Calculated properties

We ran DD-r²SCANH with spin-orbit coupling on ZrSeS (P3m1) (geometry from r2SCAN plus rVV10 nonlocal correlation) and found that its calculated E_gap is 1.32 eV. As measured, ZrSeS (P-3m1) has a band gap of 1.46 eV (single crystal, n-type, approximate).

When ceria (cerium dioxide) (Fm-3m) is calculated with r²SCANh, the ε_∞ is 6.14. When CeO2 (Fm-3m) is measured, the electronic permittivity is 5.31 (fluorite).

When TbInO3 (P63cm) (on the r2SCAN structure) is calculated with B3LYP (remark: 4f levels left out), the calculated E_gap is 3.88 eV.

When Y5Sn3 (P63/mcm) is calculated with DFT (PBE), the E_f is -0.78 eV per atom. In the lab, it shows a formation enthalpy of -582.4 kJ/mol (calorimetry).

We ran rVV10 on 1T-iron(II) iodide and found that its a-axis lattice constant is 4.043 Å and its length of lattice vector c is 6.679 Å. In the lab, it shows a = 4.03, c = 6.75 Å (CdI2 type, 298 K).

When YbB6 (Pm-3m) is calculated with r²SCAN, corrected for spin-orbit coupling, the E_f is -0.49 eV per atom.

When CrB-type ZrPd is calculated with MS2, the a-axis lattice constant is 3.337 Å, the unit cell dimension b is 10.356 Å and the length of lattice vector c is 4.349 Å.

We ran MS2 on MnP-type nickel monosilicide (Pnma) and found that its isotropic modulus of rigidity is 89.3 GPa, its effective isotropic Young modulus Y is 230 GPa, its isotropic Poisson ratio ν is 0.288, its c11 is 287 GPa, its c12 is 178 GPa and its c13 is 96.2 GPa. When NiSi (Pnma) is measured, the Young's modulus is 132 GPa (average for polycrystalline thin film).

When tetragonal spinel lithium zinc niobate (P4322) is calculated with HSE06 hybrid DFT, the average volume per atom is 11.1 Å^3/atom. As measured, it has a volume of 11.09 Å³/atom (diffraction).

When chalcopyrite-type zinc germanium phosphide is calculated with HSE06+D3, the bulk modulus B is 92 GPa. When it is measured, the bulk modulus is 79 GPa (energy-dispersive x-ray diffraction in a diamond anvil cell).

We ran r²SCAN0 on monoclinic aluminum molybdate and found that its calculated lowest direct bandgap is 6.63 eV.

We ran revTPSS on pyrite-type nickel diselenide (Pa-3) and found that its average volume per atom is 16.7 Å^3/atom. In experiments on it, the volume is 17.67 Å³/atom (diffraction).

We ran r²SCAN+D3 on calcium magnesium silicide (Pnma) and found that its average volume per atom is 22.3 Å^3/atom. As measured, it has a volume of 22.93 Å³/atom (296 K, diffraction).

We ran PET-MAD (a learned potential that was trained on r²SCAN), at its own relaxed structure and not DFT's on As2O5 (P212121) and found that its E_f is -1.20 eV per atom. In the lab, As2O5 (P212121) shows a formation enthalpy of -217.9 kcal/mol (291 K).

When cubic perovskite potassium manganese fluoride (Pm-3m) is calculated with AM05, the c33 is 110 GPa, the c44 is 23.9 GPa and the c66 is 23.9 GPa. When KMnF3 (Pm-3m) is measured, the C44 is 25.6 GPa (cubic, single crystal, Brillouin scattering).

When thorium sesquisulfide (Pnma) is calculated with HSE06+D3, the magnetic moment per atom is 0.00 μ_B/atom.

When barium manganese fluoride (Cmc21) is calculated with vdW-DF3-opt2, the local spin moment on Mn is 4.07 μ_B. Measurements on BaMnF4 (Cmc21) find an ordered moment of 4.8 μB (for Mn, neutron diffraction).

We ran rev-vdW-DF2 on phenacite-type germanium nitride and found that its average volume per atom is 12.6 Å^3/atom.

When zinc-blende gallium antimonide (F-43m) is calculated with HSEsol, the ε_∞ is 13.8. Experimentally, GaSb (F-43m) has an electronic permittivity of 14.4 (cubic).

We ran BEEF-vdW on KBaB5O9 (P21/c) and found that its E_f is -2.56 eV per atom.

When B2 YRh (Pm-3m) is calculated with r²SCANh, the average volume per atom is 19.9 Å^3/atom. Measurements on YRh (Pm-3m) find a volume of 19.77 Å³/atom (diffraction).

When celestine (strontium sulfate) (Pnma) is calculated with RPBE, the calculated lowest direct bandgap is 5.84 eV.

We ran RPBE on trigonal lithium hexafluorozirconate (remark: the highest polar mode's) and found that its TO phonon wavenumber at the Brillouin zone centre is 454 1/cm.

We ran r²SCAN+rVV10 on rock-salt magnesium sulfide and found that its bulk modulus B is 82 GPa. Experimentally, MgS (Fm-3m) has a bulk modulus of 78.9 GPa (powder, high-pressure equation of state).